Computed values

ordered Mg0.5Cd0.25Hg0.25Te (Cm) by DFT-PBEsol => V/N 33.7 Å³ per atom
ZrPtS4 (P2/m) by vdW-DF-C09 (remark: doubtful: it includes the strain energy of another functional's geometry) => formation energy per atom -1.13 eV/atom
ordered NiAs0.5Sb0.5 (P-6m2) by DFT (r2SCAN) => V/N 15.7 Å³ per atom
W2MoSi6 (C2/m) by MACE-MPA-0 (machine-learned potential) => formation energy per atom -0.41 eV/atom
CdZn2Se3 (P3m1), P3m1 order with 33% unlike pairs by DFT-PBE => calculated E_g 0.71 eV
ordered InP0.6As0.4 (Cm), +1.2% uniaxial strain along [010] by PET-OMAD-S (machine-learned potential) => strain energy 0.955 meV per atom, uniaxial stress (tension positive) 0.928 GPa
ordered Mg0.5Hg0.5Se0.5Te0.5 (Pmm2) by PET-OMat-S (machine-learned potential) => formation energy per atom -0.60 eV/atom
aluminum nitride by vdW-DF-cx => V/N 10.5 Å³ per atom; vs lab value: volume = 10.43 Å³/atom (diffraction)